DFT-LDA run on rock-salt silver chloride (space group Fm-3m), biaxially strained by -1% in the (001) plane finished: D_calc = 6.240 g cm⁻³, mean distance to the closest neighbouring atom = 2.652 angstrom, shortest center-to-vertex distance in the Ag coordination polyhedron = 2.652 angstrom, maximum distance from Ag to its first-shell neighbors = 2.710 angstrom, strain component in the direction normal to (001) = 1.156 % [experiment: unstrained AgCl (face centered cubic, Fm-3m): density 5.56 g/cm³]
DFT-LDA run on trigonal In3Al3AsSb5 (space group P3m1) finished: D_calc = 5.100 g cm⁻³, mean distance to the closest neighbouring atom = 2.667 angstrom, lattice parameter along the a axis = 4.395 angstrom, cell length c = 21.59 angstrom, As-site bond length averaged over the 4 nearest neighbours = 2.616 angstrom
PBE+D3(BJ) run on GeSSe (space group P3m1) finished: D_calc = 4.915 g cm⁻³, mean distance to the closest neighbouring atom = 2.479 angstrom, lattice parameter along the a axis = 3.504 angstrom, cell length c = 11.67 angstrom, Ge-site bond length averaged over the 6 nearest neighbours = 2.494 angstrom [experiment: GeSSe (α): density 4 g/cm³]
DFT (r2SCAN) run on Rb2PtI6 (space group Fm-3m) finished: D_calc = 5.088 g cm⁻³, mean distance to the closest neighbouring atom = 2.990 angstrom, lattice parameter along the a axis = 11.38 angstrom, Pt-site bond length averaged over the 6 nearest neighbours = 2.694 angstrom [experiment: a = 11.217 Å (diffraction)]
DFT (PBEsol) run on Co5AuSn2 (space group Amm2) finished: D_calc = 11.36 g cm⁻³, mean distance to the closest neighbouring atom = 2.527 angstrom, lattice parameter along the a axis = 4.245 angstrom, lattice parameter b = 5.559 angstrom, cell length c = 9.035 angstrom, Co-site bond length averaged over the 12 nearest neighbours = 2.659 angstrom
DFT-LDA run on SnPbZr2O6 (space group Pmm2) finished: D_calc = 7.185 g cm⁻³, lattice parameter along the a axis = 4.049 angstrom, lattice parameter b = 8.164 angstrom, cell length c = 4.225 angstrom, Sn-site bond length averaged over the 12 nearest neighbours = 2.905 angstrom
DFT (PBE) run on trigonal Cd3S2Se (space group P3m1) finished: D_calc = 4.884 g cm⁻³, mean distance to the closest neighbouring atom = 2.590 angstrom, lattice parameter along the a axis = 4.253 angstrom, cell length c = 20.85 angstrom, Cd-site bond length averaged over the 4 nearest neighbours = 2.606 angstrom
DFT (PBEsol) run on tetragonal indium gold nitride (InAu2N) (space group P4/mmm) finished: D_calc = 9.764 g cm⁻³, mean distance to the closest neighbouring atom = 2.201 angstrom, lattice parameter along the a axis = 4.142 angstrom, cell length c = 5.181 angstrom, In-site bond length averaged over the 2 nearest neighbours = 2.591 angstrom
DFT (PBEsol) run on monoclinic copper cadmium zinc oxide (CuCdZn2O4) (space group Pm) finished: D_calc = 6.138 g cm⁻³, mean distance to the closest neighbouring atom = 1.980 angstrom, lattice parameter along the a axis = 5.366 angstrom, lattice parameter b = 3.371 angstrom, cell length c = 5.571 angstrom, β angle of the conventional unit cell = 95.66 deg
DFT (PBEsol) run on tetragonal strontium ruthenium lead oxide (Sr2RuPbO6) (space group P4/mmm) finished: D_calc = 6.975 g cm⁻³, mean distance to the closest neighbouring atom = 2.159 angstrom, lattice parameter along the a axis = 4.084 angstrom, cell length c = 8.271 angstrom, Ru-site bond length averaged over the 6 nearest neighbours = 2.004 angstrom
DFT-LDA run on Ga2AlAs3 (space group P3m1) finished: D_calc = 4.903 g cm⁻³, mean distance to the closest neighbouring atom = 2.427 angstrom, lattice parameter along the a axis = 3.956 angstrom, cell length c = 19.55 angstrom, As-site bond length averaged over the 4 nearest neighbours = 2.430 angstrom
DFT (PBEsol) run on Sm-type lithium finished: D_calc = 0.569 g cm⁻³, mean distance to the closest neighbouring atom = 3.047 angstrom, lattice parameter along the a axis = 3.047 angstrom, cell length c = 22.69 angstrom, minimum nearest-neighbour distance for Li = 3.047 angstrom [experiment: a = 3.101, c = 22.765 Å (20 K, diffraction); Li (bc cubic, Im-3m): density 0.534 g/cm³ (293 K)]
rev-vdW-DF2 run on trigonal Nb3MoS2Se6 (space group P3m1) finished: D_calc = 6.023 g cm⁻³, mean distance to the closest neighbouring atom = 2.548 angstrom, lattice parameter along the a axis = 3.377 angstrom, cell length c = 25.48 angstrom, Nb-site bond length averaged over the 6 nearest neighbours = 2.576 angstrom
DFT (PBEsol) run on orthorhombic ordered Hf0.5Zr0.5C (space group Imma) finished: D_calc = 9.759 g cm⁻³, mean distance to the closest neighbouring atom = 2.317 angstrom, lattice parameter along the a axis = 6.564 angstrom, lattice parameter b = 9.282 angstrom, cell length c = 6.563 angstrom
DFT (PBE) run on orthorhombic Cu2Ta2P3Cl3 (space group Amm2) finished: D_calc = 6.291 g cm⁻³, mean distance to the closest neighbouring atom = 2.406 angstrom, lattice parameter along the a axis = 8.653 angstrom, lattice parameter b = 3.236 angstrom, cell length c = 12.97 angstrom, Cu-site bond length averaged over the 4 nearest neighbours = 2.351 angstrom
DFT (PBEsol) run on cubic La-Pt-Cd-Cu compound LaPtCdCu (space group F-43m) finished: D_calc = 10.51 g cm⁻³, mean distance to the closest neighbouring atom = 2.969 angstrom, lattice parameter along the a axis = 6.857 angstrom, Pt-site bond length averaged over the 8 nearest neighbours = 2.969 angstrom
DFT (PBEsol) run on MgHfH3 (space group Cmcm) finished: D_calc = 6.825 g cm⁻³, mean distance to the closest neighbouring atom = 1.955 angstrom, lattice parameter along the a axis = 3.172 angstrom, lattice parameter b = 12.30 angstrom, cell length c = 5.132 angstrom, Hf-site bond length averaged over the 7 nearest neighbours = 1.997 angstrom
DFT (PBE) run on YPbPO (space group P4/mmm) finished: D_calc = 6.789 g cm⁻³, mean distance to the closest neighbouring atom = 2.752 angstrom, lattice parameter along the a axis = 3.892 angstrom, cell length c = 5.540 angstrom, O-site bond length averaged over the 6 nearest neighbours = 2.758 angstrom
rev-vdW-DF2 run on monoclinic MnSbS3 (space group C2/m) finished: D_calc = 4.331 g cm⁻³, mean distance to the closest neighbouring atom = 2.375 angstrom, lattice parameter along the a axis = 6.445 angstrom, lattice parameter b = 10.71 angstrom, cell length c = 6.375 angstrom, β angle of the conventional unit cell = 108.0 deg
DFT (PBE) run on tetragonal tantalum hafnium nitride (TaHfN) (space group P4/nmm) finished: D_calc = 14.13 g cm⁻³, mean distance to the closest neighbouring atom = 2.215 angstrom, lattice parameter along the a axis = 3.114 angstrom, cell length c = 9.049 angstrom, mean first-shell distance ⟨R⟩ for the Hf site = 2.237 angstrom
r2SCAN+rVV10 run on cubic tin monosulfide (space group F-43m) finished: D_calc = 3.741 g cm⁻³, mean distance to the closest neighbouring atom = 2.791 angstrom, lattice parameter along the a axis = 6.445 angstrom, minimum nearest-neighbour distance for Sn = 2.791 angstrom [experiment: SnS (herzenbergite, Pnma): density 5.197 g/cm³ (calculated from X-ray cell)]
DFT (r2SCAN) run on PbHgSe2 (space group R-3m) finished: D_calc = 8.877 g cm⁻³, mean distance to the closest neighbouring atom = 2.945 angstrom, lattice parameter along the a axis = 4.239 angstrom, cell length c = 20.41 angstrom, Se-site bond length averaged over the 6 nearest neighbours = 2.982 angstrom
DFT (r2SCAN) run on orthorhombic sodium cuprate(III) (space group Cmc2_1) finished: D_calc = 4.183 g cm⁻³, mean distance to the closest neighbouring atom = 1.949 angstrom, lattice parameter along the a axis = 2.740 angstrom, lattice parameter b = 11.65 angstrom, cell length c = 5.899 angstrom, minimum nearest-neighbour distance for Cu = 1.833 angstrom
DFT (PBEsol) run on BaCuF2Cl2 (space group R-3m) finished: D_calc = 3.778 g cm⁻³, mean distance to the closest neighbouring atom = 2.311 angstrom, lattice parameter along the a axis = 5.168 angstrom, cell length c = 17.66 angstrom, Cu-site bond length averaged over the 2 nearest neighbours = 2.113 angstrom
DFT (PBEsol) run on monoclinic iridium palladium nickel silicide (IrPd2NiSi4) (space group Pm) finished: D_calc = 8.649 g cm⁻³, mean distance to the closest neighbouring atom = 2.371 angstrom, lattice parameter along the a axis = 8.033 angstrom, lattice parameter b = 3.439 angstrom, cell length c = 8.048 angstrom, β angle of the conventional unit cell = 95.75 deg
DFT (PBEsol) run on tetragonal indium gallium aluminum antimonide (In2GaAlSb4) (space group I-4) finished: D_calc = 5.366 g cm⁻³, mean distance to the closest neighbouring atom = 2.694 angstrom, lattice parameter along the a axis = 6.322 angstrom, cell length c = 12.60 angstrom, Sb-site bond length averaged over the 4 nearest neighbours = 2.736 angstrom
DFT (PBE) run on L12 Pd3Au (space group Pm-3m) finished: D_calc = 13.45 g cm⁻³, mean distance to the closest neighbouring atom = 2.825 angstrom, lattice parameter along the a axis = 3.995 angstrom, Au-site bond length averaged over the 12 nearest neighbours = 2.825 angstrom
DFT (PBEsol) run on rhombohedral Al2B3As5 (space group R3m) finished: D_calc = 4.460 g cm⁻³, mean distance to the closest neighbouring atom = 2.147 angstrom, lattice parameter along the a axis = 3.609 angstrom, cell length c = 45.66 angstrom, mean first-shell distance ⟨R⟩ for the As site = 2.145 angstrom
DFT (PBEsol) run on Heusler MnPd2Al finished: D_calc = 8.659 g cm⁻³, mean distance to the closest neighbouring atom = 2.638 angstrom, lattice parameter along the a axis = 6.092 angstrom, Pd-site bond length averaged over the 8 nearest neighbours = 2.638 angstrom
PBE+D3(BJ) run on cubic copper(I) iodide (space group Fm-3m) finished: D_calc = 7.039 g cm⁻³, mean distance to the closest neighbouring atom = 2.822 angstrom, lattice parameter along the a axis = 5.643 angstrom, minimum nearest-neighbour distance for Cu = 2.822 angstrom [experiment: CuI (F-43m): density 5.65 g/cm³ (298 K)]
DFT (PBEsol) run on trigonal lithium palladium carbide (Li2PdC2) (space group P-3m1) finished: D_calc = 3.724 g cm⁻³, mean distance to the closest neighbouring atom = 1.790 angstrom, lattice parameter along the a axis = 3.774 angstrom, cell length c = 5.217 angstrom, Li-site bond length averaged over the 3 nearest neighbours = 2.222 angstrom
DFT (PBE) run on trigonal indium aluminum phosphide (In2AlP3) (space group P-3m1), P3m1-type order, 33% pairs of dissimilar atoms finished: D_calc = 4.948 g cm⁻³, mean distance to the closest neighbouring atom = 2.658 angstrom, lattice parameter along the a axis = 3.812 angstrom, cell length c = 18.64 angstrom